Calculated properties

Calculations on T′-Nd₂CuO₄ with r²SCAN (remark: without LO-TO splitting) yield a highest Γ-point phonon frequency of 513 cm^-1. Measurements on it find a highest zone-centre phonon of 511 cm⁻¹ (tetragonal T' structure, single crystal, infrared reflectivity).